DFT results

| crystal | space group | case | measured | theory | remark | volume [Å^3/atom] |
|---|---|---|---|---|---|---|
| BaCaBeSb2 | Cmc21 | under an applied pressure of 1.5 GPa | - | PET-MAD-S 1.6+D3(BJ) (machine-learned potential) | - | 28 |
| Ca2La2Ir | P4/mmm | - | - | HSE06 hybrid DFT | - | 37 |
| zinc gallium oxide (ZnGa2O4) | Cmcm | - | - | HSE06 hybrid DFT | - | 9 |
| Hf2CAl | R3m | - | - | DFT (PBEsol) | - | 16 |
| AgAlSTe | I212121 | - | - | DFT (PBEsol) | - | 25 |
| Au4Al3 | I4/mmm | - | - | PET-OMat-S (machine-learned potential) | - | 17 |
| Ba3SiS5 | I4/mcm | - | Ba3SiS5 (Pnma): volume 27.44 Å³/atom (diffraction) | DFT (PBEsol) | - | 26 |
| TiNbMoGe | P4mm | - | - | MS0 | - | 16 |
| fluorite calcium difluoride | - | -0.75% uniaxial deformation along [111] | unstrained CaF2 (Fm-3m): volume 13.50 Å³/atom (100 K, diffraction) | PET-OMAD-S (machine-learned potential) | - | 13 |
| Cs3Li3Sb2 | R-3m | - | - | r2SCAN meta-GGA | - | 40 |
| YZr2N3 | I4/mmm | -0.5% biaxial strain in the (001) plane | - | WC | - | 13 |
| Sc4Zr2Cr2ON | I4/mmm | - | - | HSE06 hybrid DFT | doubtful | 18 |